Calculated properties

According to r2SCAN, NaBiTe2 in Fdd2, #43 has a computed smallest direct gap of 1.211 eV.
According to LDA, Zn2InAlO5 in P63/mmc, #194 (+1% equibiaxial strain in (0001)) has a computed smallest direct gap of 1.692 eV.
At the PBEsol+D3 level, Ga2InN3 in R3 (+1.6% uniaxial strain along [0001], other dimensions held) shows a computed smallest direct gap of 0.745 eV.
When unstrained WS2 (P63/mmc) is measured, the smallest direct gap is 1.97 eV (spectroscopic ellipsometry). According to GFN1-xTB (tight binding), WS2 in P63/mmc, #194 (+1.2% equibiaxial strain in (0001)) has a computed smallest direct gap of 1.954 eV.
At the vdW-DF-C09 level, GeZnO2 in P3m1, #156 shows a computed smallest direct gap of 1.129 eV.
As measured, unstrained AgInS2 (I-42d) has a band gap of 1.87 eV (300 K). At the HSE06@PBE level, chalcopyrite AgInS2 in I-42d, #122 (-2% equibiaxial strain in (110)) shows a computed smallest direct gap of 1.437 eV.
Experimentally, InP (P63mc) has a band gap of 1.42 eV (nanostructure, 300 K, photoluminescence). According to GW (G0W0@PBE), WZ InP has a computed smallest direct gap of 1.139 eV.
At the HSE06@PBE level, NaSbN2 in R-3m, #166 shows a computed smallest direct gap of 2.965 eV.